Simulation summary

fluorite cadmium fluoride (space group Fm-3m, No. 225) by HSE -> calculated E<sub>gap</sub> 5.18 eV [measured: band gap = 8.0 eV (approximate value)]
BaLaSi<sub>2</sub>Ge<sub>2</sub> (space group P-3m1, No. 164), at the lattice parameters of BaLaAl<sub>2</sub>Ge<sub>2</sub> by r²SCAN -> density of states within about 0.2 eV of the Fermi energy 0.503 states/eV per atom, direction-averaged Drude plasma frequency 4.363 eV, ħω_p,ab 4.990 eV, intraband plasma frequency ω<sub>p</sub> (E ∥ c) 2.704 eV, (ρλ)_avg over directions 16.75 10⁻¹⁶ Ω m², resistivity–mean free path product in the basal plane 13.59 10⁻¹⁶ Ω m²
Mg<sub>6</sub>GaSn (space group P4/mmm, No. 123) by GGA-PBEsol -> bulk modulus B<sub>0</sub> 45 GPa
SrCa<sub>2</sub>As<sub>2</sub> (space group P-3m1, No. 164), (0001) biaxial strain, ε = +2.4% by r²SCAN+D3(BJ)-ATM -> lowest optical-branch frequency at the BZ center (negative for an imaginary mode) 100.7 cm^-1, mean electronic dielectric constant ε<sub>∞</sub> 6.584, mean long-wavelength refractive index 2.566, birefringence (n<sub>e</sub> − n<sub>o</sub>) 0.093
ordered SrZn<sub>1.5</sub>Cd<sub>0.5</sub>O<sub>3</sub> (space group C2, No. 5) by r²SCAN -> formation energy from the elements -1.96 eV per atom
Ta2Pb (space group I4/mmm), -2.4% biaxial strain in the (110) plane by LDA -> lowest optical-branch frequency at the BZ center (negative for an imaginary mode) 117.3 cm^-1
strontium titanate (space group R-3c, No. 167) by vdW-DF3-opt1 -> volume 11.8 Å^3/atom [measured: SrTiO3 (Pm-3m): volume = 11.91 Å³/atom (diffraction)]
BaAgZnAs<sub>2</sub> (space group I-4m2, No. 119) by HISS+SOC -> calculated E<sub>gap</sub> 0.00 eV
KLaO<sub>2</sub> (space group P6<sub>3</sub>/mmc, No. 194) by GGA-PBEsol -> bulk modulus B<sub>0</sub> 70 GPa
ordered Sc<sub>0.625</sub>Ga<sub>0.375</sub>N (space group R-3m, No. 166) by GGA-PBEsol -> lowest optical-branch frequency at the BZ center (negative for an imaginary mode) 63.56 cm^-1, mean electronic dielectric constant ε<sub>∞</sub> 9.533, mean κ<sub>lat</sub> (T = 300 K) 9.204 W m⁻¹ K⁻¹, basal-plane (⊥ c) lattice thermal conductivity at T = 300 K 10.10 W m⁻¹ K⁻¹, direction-averaged lattice contribution to the thermal conductivity at 300 K with every element isotopically pure 9.245 W m⁻¹ K⁻¹, mean long-wavelength refractive index 3.088
ordered Mg<sub>0.5</sub>Zn<sub>0.5</sub>SnP<sub>1.5</sub>Sb<sub>0.5</sub> (space group P1, No. 1) by r²SCAN+SOC -> volume 25.8 Å^3/atom
Zn<sub>2</sub>Sb<sub>2</sub>O<sub>7</sub> (space group C2/c, No. 15) by SevenNet-0 (machine-learned potential) -> volume 14.9 Å^3/atom
Ag<sub>2</sub>SrCdCl<sub>6</sub> (space group R3, No. 146) by HSE -> lowest optical-branch frequency at the BZ center (negative for an imaginary mode) 35.70 cm^-1
In<sub>3</sub>Ga<sub>2</sub>Bi<sub>2</sub> (space group C2/m, No. 12) by r²SCAN (remark: doubtful: it relaxed to a cell whose proportions differ from the given one's by over 8%) -> volume 28.3 Å^3/atom
BeCd<sub>2</sub>ZnTe<sub>4</sub> (space group I-4, No. 82) by HSE -> calculated minimum vertical band gap 2.241 eV
chalcopyrite CuBSe2 (space group I-42d), -1.5% uniaxial strain along [001] by r²SCAN -> unit cell dimension a 5.317 Å, unit-cell edge length c 9.525 Å, density 5.730 g/cm^3, average distance from each atom to its closest neighbor 2.160 Å, shortest Cu nearest-neighbour distance 2.384 Å, longest Cu–X distance (X = first-shell neighbor) 2.384 Å
Mg<sub>2</sub>ScPd<sub>3</sub> (space group P4/mmm, No. 123) by r²SCAN (remark: without LO-TO splitting) -> ω<sub>max</sub>(Γ) 301 cm^-1
LiSnAs (space group R-3m, No. 166), (10-10) biaxial strain, ε = -2% by LDA -> calculated E<sub>gap</sub> 0.00 eV
Zn2BiSbO6 (space group R-3) by HSE -> formation energy from the elements -1.36 eV per atom
AuInSn (space group F-43m) by N12 -> volume 24.3 Å^3/atom
GePb2SiC3Sn (space group P1) by PET-OMat-S (machine-learned potential) -> S-wave velocity of the polycrystalline material 2.710 km s⁻¹, Debye temperature (elastic) 337.5 K
CuAu-ordered In<sub>0.5</sub>Ga<sub>0.5</sub>P (space group P-4m2, No. 115), under uniaxial strain of -0.5% in the [001] direction by GGA-PBEsol -> elastic strain energy 0.135 meV/atom, stress along the uniaxial loading direction (positive for tension) -0.367 GPa
CsKPdGe2 (space group P-6m2), -1% biaxial strain in the (10-10) plane by PET-OMAD-S (machine-learned potential) (remark: without LO-TO splitting) -> ω<sub>max</sub>(Γ) 390 cm^-1
Sc<sub>4</sub>In<sub>3</sub>N<sub>7</sub> (space group R3m, No. 160), under uniaxial strain of -4.5% in the [0001] direction by BEEF-vdW -> volume 11.9 Å^3/atom